Calculations on MgNi7C32O32 in R3 (no spin) with r²SCAN+rVV10 yield an atomic volume of 15.8 Å³/atom.

With r2SCAN, we obtain for Pd2MnIn in Fm-3m, cubic an atomic volume of 16.2 Å³/atom.

Calculations on La2Fe2Si2C in C2/m, monoclinic with r2SCAN yield an atomic volume of 18.3 Å³/atom.

Calculations on PbSnTe2 in P4/mmm, tetragonal with r2SCAN yield an atomic volume of 33.7 Å³/atom.

With r²SCAN+rVV10, we obtain for BaGeTeO6 in P-6c2, hexagonal an atomic volume of 14.5 Å³/atom.

Calculations on Zn8AsP7Se8S16 in Cm, monoclinic with r²SCAN+D4 yield an atomic volume of 21.2 Å³/atom.

With PBEsol, we obtain for AcHgBi2 in P4/nmm, tetragonal an atomic volume of 30.1 Å³/atom.

With r2SCAN, we obtain for Rh2ZnGa in P4/mmm an atomic volume of 13.4 Å³/atom.

Calculations on Sr7Mg16InO24 in Fmm2, orthorhombic with PBE0 yield an atomic volume of 12.2 Å³/atom.

With r2SCAN, we obtain for Ca2Hg7 in P-3m1 an atomic volume of 24.5 Å³/atom.

In experiments on CuP2 (P21/c), the volume is 16.14 Å³/atom (diffraction). Calculations on CuP2 in P21/c, monoclinic with r2SCAN yield an atomic volume of 16.0 Å³/atom.

With r2SCAN, we obtain for Sr15BiGe16O48 in I4mm an atomic volume of 11.1 Å³/atom.